First-principles data

r²SCAN+D3(BJ)-ATM predicts that the (101) surface of tetragonal intermetallic Rh₅Zn (P4/mmm, tetragonal) (10.5 Å thick) has a density of states within about 0.2 eV of the Fermi level of 1.307 states/eV per atom. r²SCAN predicts that monoclinic KHgC₃N₃S₃ (P2₁/m, monoclinic) has a lattice constant a of 11.04 Å, a lattice constant b of 4.073 Å and a lattice constant c of 11.39 Å. In the lab, KHgC3N3S3 (P21/m) shows a = 11.273, b = 4.077, c = 10.976 Å (single crystal, 293 K, single-crystal X-ray diffraction, on the paper's own axes). DD-RSH-CAM gives Ti substituting for V in K3ErV2O8 (P-3m1) (25% Ti) (remark: doubtful: the run may have ended in a false, metastable or unconverged electronic or spin state) a theoretical widest gap near the Fermi level of 5.280 eV, a theoretical gap between filled and empty levels of 5.280 eV, a net spin moment of the cell of 5 μB and a largest spin moment on one atom of 3.941 μB. GGA-PBEsol predicts that Te substituting for Ag (5-fold site) in Ag6GeSO8 (I41/amd) (1 in 12) has a net spin moment of the cell of 0.932 μB and a largest spin moment on one atom of 0.154 μB. GGA-PBEsol predicts that the (001) surface of tetragonal strontium iridium gallium germanide SrIr₄Ga₂Ge₄ (I4̄2m, tetragonal) (13.4 Å thick) has a surface energy of 1.8 J/m2. PET-OMat-S (machine-learned potential) gives rhombohedral intermetallic Pt₇Ag₆ (R3̄m, rhombohedral) a bulk modulus of 142 GPa. PET-MAD-S 1.6 (machine-learned potential) gives MgY2Sc (P4/mmm) a bulk modulus of 39 GPa. r²SCAN+D3(BJ) predicts that a freestanding sheet of rhombohedral nickel selenide NiSe (R3̄m, rhombohedral) (3 layers thick) has a cleavage energy of 0.6 J/m2. BEEF-vdW gives the (101) surface of tetragonal intermetallic MoPt (P4/mmm, tetragonal) (4.5 Å thick) a surface energy of 2.1 J/m2. HSE gives Mn substituting for Mo (next to 8 Mo) in NbMo3 (Fm-3m) (4.17% Mn) a density of states within about 0.4 eV of the Fermi level of 0.443 states/eV per atom. HSE predicts that neutral interstitial magnesium (Mgᵢ) in triclinic intermetallic Mg₄ZnIn₅ (P1̄, triclinic) (30-atom host supercell, chemical potentials taken from the elemental phases) (remark: doubtful: it includes the strain energy of another functional's geometry) has a defect formation energy of 0.8 eV. PET-OMat-S (machine-learned potential) predicts that trigonal lithium manganese copper oxide Li₁₄MnCuO₉ (P3, trigonal) has a transverse speed of sound in a polycrystal of 3.922 km/s and an elastic Debye temperature of 616.0 K.